Computed values

As measured, BiCuOSe (P4/nmm) has a longitudinal speed of sound of 3290 m/s (298 K), a transverse speed of sound of 1.9 km/s (polycrystal, 295 K, ultrasonic pulse-echo) and a Debye temperature of 243 K (polycrystal, from elastic constants, from ultrasonic speeds of sound). Calculations on BiCuOSe (space group P4/nmm) with RPBE yield a longitudinal acoustic velocity (v_L) of 3.45 km/s, a transverse sound velocity of 1.70 km/s and a Debye temperature θ_D of 212 K.
When IrO2 (P42/mnm) is measured, the formation enthalpy is -57.7 kcal/mol (TiO2 type, 298 K). With optB88-vdW, we obtain for rutile-type iridium oxide a ΔH_f of -1.03 eV/atom.
With rVV10, we obtain for α-VIr (space group Cmmm) a ΔH_f of -0.51 eV/atom.
In the lab, Nd2CuO4 (I4/mmm) shows a volume of 13.57 Å³/atom (293 K, diffraction). With GGA-PBE, we obtain for T′-Nd2CuO4 (space group I4/mmm) a volume per atom of 13.9 Å³/atom.